Simulation summary

## OSr in P6_3/mmc, wurtzite starting geometry
PBEsol results
remark: without LO-TO splitting
maximum zone-center phonon frequency (no LO-TO splitting): 317 cm⁻¹
experimental value: OSr (Fm-3m): highest zone-centre phonon = 227 cm⁻¹ (infrared dielectric response)

## Al3C4Nb3Si2 in P-3m1
HSE06 results
remark: without LO-TO splitting
maximum zone-center phonon frequency (no LO-TO splitting): 730 cm⁻¹

## F2Sr2Te in I4/mmm
HSE06 results
calculated minimum vertical band gap: 3.493 eV

## O1-NiO2 in P-3m1, +3.6% shear strain between [1-100] and [0001]
HSE06+D3 results
lowest zone-center optical phonon frequency (negative if imaginary): 574.5 cm⁻¹

## Co2Ge2Y in I4/mmm, +3% equibiaxial strain in (001), other strain components zero
PBEsol results
density of states N(E) averaged over approximately E_F ± 0.2 eV: 0.864 states/eV per atom
total energy per atom referenced to zero strain: 25.14 meV/atom
avg. in-plane stress (+ = tension): 8.116 GPa

## WC-type HfS
MS1 results
density of states N(E) averaged over approximately E_F ± 0.2 eV: 0.065 states/eV per atom

## CuK5Sb2 in R-3m
PBEsol results
remark: without LO-TO splitting
maximum zone-center phonon frequency (no LO-TO splitting): 245 cm⁻¹

## HfPtSi in F-43m, at 5 GPa
PET-MAD-S 1.6+D3(BJ) (machine-learned potential) results
cell volume per atom: 18 Å3/atom
experimental value: HfPtSi (Pnma) at ambient pressure: volume = 15.91 Å³/atom (diffraction)

## C2HfSi in Pmc2_1, under biaxial strain of -3.6% in the (001) plane
HSE06 results
calculated E_g: 1.0 eV

## Ge2V in I4/mmm
PBEsol+DMFT results
largest lasting magnetic moment of any d shell in the paramagnetic regime: 0.196 μ_B
max. instantaneous d moment: 1.903 μ_B
quasiparticle mass enhancement: 1.251

## CsH2P in Amm2
r2SCAN+D3(BJ) results
static relative permittivity: 9

## α-Sb2Te3, +1.2% shear deformation between [1-100] and [11-20]
HSE06+D3(BJ) results
remark: doubtful: the gap is so narrow that the bands may be crossed or inverted
calculated minimum vertical band gap: 0.123 eV